{"formula": "GaAlSb2", "sg": "P-4m2, #115", "xc": "HSE06@PBE", "computed band gap [eV]": 0.99}
{"formula": "cubic Rb2TeBr6", "xc": "HSE06@PBE", "computed band gap [eV]": 2.57, "experiment": "optical gap 2.07 eV (powder, UV-visible absorption edge)"}
{"formula": "alpha-LiAlO2", "sg": "R-3m, #166", "case": "under 1.5 GPa", "xc": "HSE06@PBE", "computed band gap [eV]": 8.40}
{"formula": "BeZnSeTe", "sg": "R3m", "case": "-2% biaxial strain in the (0001) plane", "xc": "HSE06@PBE", "computed band gap [eV]": 2.40}
{"formula": "cubic K3Sb", "sg": "Fm-3m, #225", "xc": "r²SCAN", "computed band gap [eV]": 1.33, "experiment": "band gap 1.4 eV (cubic, p-type)"}
{"formula": "rock-salt RbBr", "case": "under 3 GPa", "xc": "rSCAN", "computed band gap [eV]": 5.25, "experiment": "RbBr (rocksalt, Fm-3m) at ambient pressure: band gap 7.4 eV"}
{"formula": "cubic perovskite KTaO3", "case": "under 10 GPa", "xc": "LDA", "computed band gap [eV]": 2.18, "experiment": "KTaO3 (perovskite, Pm-3m) at ambient pressure: band gap 3.5 eV (approximate)"}
{"formula": "wurtzite InN", "sg": "P63mc, #186", "xc": "PBE0", "computed band gap [eV]": 1.35, "experiment": "band gap 0.7 eV (300 K, direct)"}
{"formula": "LuRu", "sg": "Pm-3m", "xc": "LDA", "computed band gap [eV]": 0.00}
{"formula": "antifluorite Rb2S", "case": "+2.25% [001] uniaxial strain, lateral dimensions fixed", "xc": "GGA-PBE", "computed band gap [eV]": 1.95}
{"formula": "AlH3", "sg": "R-3c", "case": "at 10 GPa", "xc": "GLLB-SC", "computed band gap [eV]": 5.54, "experiment": "AlH3 (R-3c) at ambient pressure: optical gap 3.72 eV (powder, UV-vis diffuse reflectance absorption edge)"}
{"formula": "rock-salt MgS", "sg": "Fm-3m, #225", "xc": "GW (G₀W₀@LDA)", "computed band gap [eV]": 4.36}
{"formula": "Hf2ZrTiN4", "sg": "I-4m2, #119", "xc": "GGA-PBEsol", "computed band gap [eV]": 0.00}
{"formula": "alpha-quartz SiO2", "sg": "P3121, #152", "case": "ε_biax = +1.5% in the (0001) plane", "xc": "GW (G₀W₀@PBE)", "computed band gap [eV]": 8.76, "experiment": "unstrained SiO2 (quartz, P3121): band gap 9.0 eV (approximate)"}
{"formula": "Ag", "sg": "Fm-3m", "case": "+3% shear strain between [001] and [110]", "xc": "r²SCAN", "computed band gap [eV]": 0.00, "experiment": "unstrained Ag (Fm-3m): band gap 0 eV (a metal, no gap)"}
{"formula": "BP", "sg": "P-6m2, #187", "xc": "GGA-PBE", "computed band gap [eV]": 0.00, "experiment": "BP (zinc blende, F-43m): band gap 2.0 eV"}
{"formula": "α-GeTe", "sg": "R3m, #160", "case": "ε_biax = +3% in the (11-20) plane", "xc": "PBE0@PBE", "computed band gap [eV]": 0.91, "experiment": "unstrained GeTe (R3m): optical gap 0.8 eV (crystalline, approximate absorption edge, probably Burstein-shifted above the true gap)"}
{"formula": "delafossite AgInO2", "sg": "R-3m", "xc": "HSE06@PBE", "computed band gap [eV]": 1.56, "experiment": "band gap 1.92 eV (α, delafossite)"}
{"formula": "WTiCSi", "sg": "Pmm2, #25", "xc": "GGA-PBE", "computed band gap [eV]": 0.00}
{"formula": "Ba2ZnWO6", "sg": "Fm-3m", "xc": "GLLB-SC", "computed band gap [eV]": 5.04}
{"formula": "rock-salt CaO", "case": "ε_biax = +3.6% in the (001) plane", "xc": "GW (G₀W₀@LDA)", "computed band gap [eV]": 5.98, "experiment": "unstrained CaO (Fm-3m): band gap 7.0 eV"}
{"formula": "K2Se", "sg": "Fm-3m, #225", "case": "at the lattice parameters of K2S", "xc": "GW (G₀W₀@PBE)", "computed band gap [eV]": 4.08}
{"formula": "TeO3", "sg": "R-3c", "xc": "HSE", "computed band gap [eV]": 2.82, "experiment": "band gap 3.25 eV (VF3-type rhombohedral (phase I, beta-TeO3), powder)"}
{"formula": "Na3As", "sg": "P63/mmc, #194", "xc": "GGA-PBE", "computed band gap [eV]": 0.15}